DFT results

tetragonal Be<sub>2</sub>Zn<sub>3</sub>SSe<sub>4</sub> (I-4m2, #119) | GW (G0W0@r2SCAN) | calculated band gap 3.35 eV
ferroelectric LiNbO<sub>3</sub>, +2.25% shear strain between [0001] and [11-20] | HSE06 | calculated band gap 5.05 eV [experiment: unstrained LiNbO3 (R3c): band gap = 3.95 eV (optical absorption)]
rhombohedral Zr<sub>2</sub>Mo<sub>2</sub>CrC<sub>5</sub> (R3m, #160), +1% uniaxial strain along [0001] | PBEsol+DMFT | calculated band gap 0.00 eV
Sc2NbSbO8 (Cmmm) | PBEsol | calculated band gap 1.39 eV
tetragonal ZrTaRu<sub>2</sub> (P4/mmm, #123), +2.4% uniaxial strain along [100], other dimensions held | HSE06 | calculated band gap 0.00 eV
NiGeO3 (R32), R32 order with 88% unlike pairs | PBEsol+DMFT (remark: not the ground state) | calculated band gap 2.71 eV
rhombohedral LaYP<sub>2</sub> (R-3m, #166) | rMS-RPBEl | calculated band gap 0.00 eV
orthorhombic Cd<sub>2</sub>CoHgTe<sub>4</sub> (Pmm2, #25) | HSE06 | calculated band gap 1.43 eV
tetragonal Ca<sub>2</sub>Ir<sub>4</sub>InGe<sub>3</sub> (P-4m2, #115), -3.6% uniaxial strain along [001], other dimensions held | OFR2 | calculated band gap 0.00 eV
monoclinic Au<sub>2</sub>InSb (P2<sub>1</sub>/m, #11), P21/m order with 60% unlike pairs | PBEsol | calculated band gap 0.00 eV
rhombohedral C<sub>4</sub>Cl<sub>6</sub> (R-3m, #166), at 4.5 GPa | HSE06+D3 | calculated band gap 5.05 eV
tetragonal PtNi<sub>2</sub>Al<sub>3</sub> (P4/mmm, #123) | r²SCAN | calculated band gap 0.00 eV
orthorhombic Ag<sub>7</sub>Ga (Pmmm, #47) | HSE12s | calculated band gap 0.00 eV
Al4ZrGeS10 (Amm2), +1% (100) biaxial strain, out-of-plane dimension fixed | HSE06 | calculated band gap 1.44 eV
tetragonal FePt<sub>2</sub>Ag (P4/mmm, #123), on the lattice of FePt2Zn | N12 | calculated band gap 0.00 eV
L1₁-ordered PtCu, -1.5% uniaxial strain along [11-20] | r²SCAN | calculated band gap 0.00 eV
trigonal Ge<sub>8</sub>SiC<sub>7</sub> (P3m1, #156), -0.8% biaxial strain in the (0001) plane | r2SCAN+rVV10 | calculated band gap 0.00 eV
Sc5PdSn4 (P4/mmm) | v2-sregTM | calculated band gap 0.00 eV
IrPt5 (C2/m) | HSE12 | calculated band gap 0.00 eV
trigonal Cd<sub>3</sub>Zn<sub>3</sub>S<sub>2</sub>Te<sub>4</sub> (P3m1, #156) | r²SCAN | calculated band gap 0.46 eV
Ti3NbSe8 (P-6m2) | HSE06+D3(BJ) | calculated band gap 0.00 eV
tetragonal Cd<sub>4</sub>SnSe<sub>5</sub> (I-4, #82) | HSE06 | calculated band gap 1.88 eV
monoclinic Ge<sub>7</sub>Si<sub>2</sub>C<sub>3</sub> (Cm, #8) | PBEsol | calculated band gap 0.00 eV
orthorhombic Ta<sub>6</sub>W<sub>5</sub>Co (Immm, #71) | HISS | calculated band gap 0.00 eV